rSCAN run on CdHgSeTe (R3m, #160) finished: cell volume per atom = 32 Å3/atom
r²SCAN run on silver nickel fluoride (AgNi3F7) (Imma, #74) finished: total magnetic moment per atom = 0.0 μB/atom
PET-OMAD-S (machine-learned potential) run on Ti3Mo3C4Si2 (P3m1, #156), -0.8% biaxial strain in the (0001) plane finished: energy difference ΔE with respect to the unstrained lattice = 1.345 meV atom⁻¹, mean in-plane normal stress in the tension-positive convention = -2.346 GPa
revTPSS run on β-Ge3N4 (P63/m), started as P63/m finished: calculated smallest direct gap = 1.783 eV
PBEsol run on indium aluminum phosphide (In2Al3P5) (Imm2, #44), -1% biaxial strain in the (100) plane finished: lowest optical-branch frequency at the BZ center (negative for an imaginary mode) = 59.94 1/cm
PBEsol run on HfTi2NbSi4 (Pmmm), +2.4% biaxial strain in the (001) plane finished: calculated energy band gap = 0.0 eV
rev-vdW-DF2 run on Sn2Ge2SSe3 (Pm, #6) finished: cell volume per atom = 25 Å3/atom
LDA run on 2H-SiC (P63mc) finished: cell volume per atom = 10 Å3/atom; vs experiment: volume = 10.34 Å³/atom (diffraction)
GW (G0W0@PBE) run on HfZrO4 (P4/mmm) finished: calculated smallest direct gap = 4.794 eV
WC run on Sn2GeSi (P3m1, #156) finished: formation enthalpy = 0.1 eV atom⁻¹
rev-vdW-DF2 run on tin cadmium sulfide (SnCdS2) (P-6m2, #187), on the lattice of SnHgS2 finished: calculated smallest direct gap = 0.422 eV
r2SCAN+rVV10 run on zirconium platinum sulfide (ZrPtS4) (P2/m, #10), -1% biaxial strain in the (100) plane finished: calculated smallest direct gap = 0.983 eV
PET-MAD-S 1.6 (machine-learned potential) run on cubic K2PtI6 finished: cell volume per atom = 39 Å3/atom; vs experiment: K2PtI6 (P4/mnc): volume = 37.90 Å³/atom (diffraction)
PBE+U run on strontium yttrium chromium oxide (Sr6Y2Cr4O15) (C2, #5) finished: formation enthalpy = -2.9 eV atom⁻¹
PBE run on La-Mn-In-Ga compound La11Mn4In5Ga4 (Cmmm, #65) finished: cell volume per atom = 27 Å3/atom
rVV10 run on Ga2TeSe (P-6m2, #187), at 2 GPa (remark: without LO-TO splitting) finished: highest optical phonon frequency at Γ = 286 1/cm